Calculated properties

Cd10Se8TeS (space group C222) / PET-MAD-S 1.6+D3(BJ) (machine-learned potential) / formation energy per atom -0.73 eV per atom
CaMn2Se4 (space group #227) / PW91 (remark: not the ground state; doubtful: it includes the strain energy of another functional's geometry) / formation energy per atom -0.73 eV per atom
TaNbGeSe (space group P1) / WC / formation energy per atom -0.44 eV per atom
wurtzite GaAs / WC (remark: doubtful: it includes the strain energy of another functional's geometry) / formation energy per atom -0.32 eV per atom; vs measured: GaAs (F-43m): formation enthalpy = -87.7 kJ/mol (298 K, tin solution calorimetry)
PtSeTe (space group #156) / LDA (remark: doubtful: it includes the strain energy of another functional's geometry) / formation energy per atom -0.41 eV per atom
HfZrSi2 (space group #26) / PET-MAD-S 1.6 (machine-learned potential) / formation energy per atom -0.92 eV per atom
LuNi2B2C (space group I4/mmm) / LDA (remark: doubtful: it includes the strain energy of another functional's geometry) / formation energy per atom -0.55 eV per atom
BNbO4 (space group #141) / PBE / formation energy per atom -2.61 eV per atom
Ta2NbAsO10 (space group #38) / LDA / formation energy per atom -2.62 eV per atom
Bi6Te6Se2S, isolated sheet / LDA (remark: doubtful: it includes the strain energy of another functional's geometry) / formation energy per atom -0.20 eV per atom
rock-salt LuBi (space group Fm-3m) / r2SCAN / formation energy per atom -0.93 eV per atom
VCoB2 (space group #119) / r2SCAN / formation energy per atom -0.58 eV per atom
Ti2NO (space group #166) / BLYP (remark: doubtful: it includes the strain energy of another functional's geometry) / formation energy per atom -2.09 eV per atom
Tl6TeO6 (space group #148) / PBE / formation energy per atom -0.79 eV per atom
Sn2Si3Ge5 (space group #8) / rSCAN (remark: doubtful: it includes the strain energy of another functional's geometry) / formation energy per atom 0.07 eV per atom
In2Ga3As5 (space group #160) / PBE / formation energy per atom -0.28 eV per atom
SnGe (space group #69) / LDA / formation energy per atom 0.09 eV per atom
WMo3Pt2Ag2 (space group Pm) / SevenNet-0 (machine-learned potential) / formation energy per atom 0.08 eV per atom
Li2MnO2 (space group #164) / PBEsol / formation energy per atom -1.62 eV per atom
rhombohedral BN / LDA / formation energy per atom -1.54 eV per atom; vs measured: formation enthalpy = -247.6 kJ/mol (r-BN (rhombohedral), 298 K, derived from measured w-BN to r-BN transformation enthalpy, transformation enthalpy calorimetry)
InGa3As3Sb (space group #8) / PBEsol / formation energy per atom -0.20 eV per atom
TiSn2S4Se2 (space group #8), isolated sheet, thickness 1 layer / r2SCAN+rVV10 / formation energy per atom -0.74 eV per atom
4H-SiC / PBE+D3 (remark: doubtful: it includes the strain energy of another functional's geometry) / formation energy per atom -0.26 eV per atom; vs measured: formation enthalpy = -66.6 kJ/mol, or -0.345 eV/atom (4H)
Si2CGe (space group #160) / PET-OMat-S (machine-learned potential) / formation energy per atom 0.34 eV per atom